rev-vdW-DF2 predicts that palmierite-type strontium phosphate has a C33 of 199 GPa, a C44 of 46.4 GPa and a C66 of 46.1 GPa.
revPBE+D3 predicts that kamiokite (Fe2Mo3O8) (remark: D3 may have made this false) has a lattice parameter a of 5.776 Å and a unit-cell parameter c of 9.955 Å. Measurements on it find a = 5.773, c = 10.054 Å (diffraction).
revPBE+D3 predicts that ThMn12-type titanium beryllide has an atomic volume of 7.8 Å^3/atom.
r²SCAN0 predicts that cotunnite-type barium bromide (after r2SCAN+rVV10 structural relaxation) has a calculated electronic band gap of 6.35 eV.
HSE06+D3 gives Ni2TaAl [Fm-3m] a heat of formation of -0.52 eV per atom.
PBE+D3 predicts that chalcopyrite copper gallium diselenide [No. 122] has a G_iso of 29.3 GPa, an orientation-averaged Young's modulus of 77.0 GPa, a Poisson's ratio (polycrystalline average) of 0.312, a C11 of 92.4 GPa, a C12 of 56.4 GPa and a C13 of 56.4 GPa.
BLYP gives barium hexaboride [No. 221] a lattice parameter a of 4.304 Å. As measured, it has a = 4.269 Å (simple cubic CsCl structure).
revPBE gives corundum-type Mg4Nb2O9 a high-frequency dielectric constant of 4.02.
r²SCAN-L predicts that alpha-Ta2C [P-3m1] has a lattice parameter a of 3.118 Å and a unit-cell parameter c of 4.955 Å. Measurements on it find a = 3.097, c = 4.94 Å.
HSEsol gives wolframite-type MgWO4 [P2/c] (remark: the highest of several in any direction) a longitudinal-optical (LO) phonon frequency at the Brillouin zone center of 957 cm-1.
DD-RSH-CAM with spin-orbit coupling gives LaSbS2Br2 [P21/c] (on the r2SCAN+rVV10 structure) a calculated electronic band gap of 3.43 eV.
r²SCAN+U gives magnesium chromite [No. 63] a G_iso of 105 GPa, an orientation-averaged Young's modulus of 268 GPa, a Poisson's ratio (polycrystalline average) of 0.279, a C11 of 401 GPa, a C12 of 109 GPa and a C13 of 71.0 GPa.
r²SCAN+rVV10 gives Ba2YInTe5 [No. 36] a lattice parameter a of 4.545 Å, a b-axis lattice constant of 20.228 Å and a unit-cell parameter c of 14.189 Å. Experimentally, it has a = 4.514, b = 20.087, c = 14.093 Å (153 K, X-ray diffraction, on the paper's own axes).
r²SCAN+rVV10 gives sodium sulfate-V a low-frequency dielectric constant of 5.1. Experiment gives it a static permittivity of 7.9 (298 K).
revTPSS predicts that pyrophanite (manganese titanate) [No. 148] (remark: without LO-TO splitting) has a maximum zone-center phonon frequency (no LO-TO splitting) of 635 cm-1. Experimentally, it has a highest zone-centre phonon of 684 cm⁻¹ (ilmenite, ceramic, 300 K, Raman spectroscopy).
revPBE gives zinc-blende cadmium telluride [No. 216] a heat of formation of -0.51 eV per atom. Experimentally, CdTe (F-43m) has a formation enthalpy of -101 kJ/mol, or -0.5234 eV/atom (metal solution calorimetry).
rev-vdW-DF2 gives Ba2ZrS4 [No. 139] a heat of formation of -2.05 eV per atom.
BEEF-vdW gives calcium dialuminate [No. 15] a lattice parameter a of 12.966 Å, a b-axis lattice constant of 8.974 Å, a unit-cell parameter c of 5.511 Å and a unit-cell angle β of 105.68 degrees. When it is measured, a = 12.894, b = 8.89, c = 5.449 Å (powder, X-ray diffraction, on the paper's own axes).
vdW-DF2 predicts that boron suboxide [No. 166] has an atomic volume of 7.5 Å^3/atom. Measurements on it find a volume of 7.34 Å³/atom (diffraction).
r²SCANh gives rhombohedral Bi [R-3m] a G_iso of 14.5 GPa, an orientation-averaged Young's modulus of 37.3 GPa, a Poisson's ratio (polycrystalline average) of 0.287, a C11 of 74.3 GPa, a C12 of 25.5 GPa and a C13 of 20.2 GPa. As measured, Bi (R-3m) has a shear modulus of 12 GPa (cast), a Young's modulus of 31.716 GPa (polycrystal), a Poisson's ratio of 0.33 (polycrystal, 295 K), a C11 of 63.7 GPa (trigonal, single crystal, 298 K, adiabatic), a C12 of 24.5 GPa (4.2 K, ultrasonic pulse echo) and a C13 of 24.7 GPa (single crystal, 295 K).
BEEF-vdW predicts that Zn3P2S8 [No. 118] has an atomic volume of 22.4 Å^3/atom. Measurements on Zn3P2S8 (P-4n2) find a volume of 21.31 Å³/atom (diffraction).
rev-vdW-DF2 predicts that manganese bismuth telluride [No. 166] has a bulk modulus B of 33 GPa.
B3LYP gives cubic lanthanum oxide [No. 206] a calculated min. direct gap of 5.44 eV. In the lab, La2O3 (C-form, Ia-3) shows an optical gap of 5.6 eV (film, onset of strong absorption, UV absorption edge).
DFT-PBEsol predicts that Na2Ti6O13 [C2/m] has a calculated electronic band gap of 3.08 eV. When it is measured, the band gap is 3.5 eV (powder).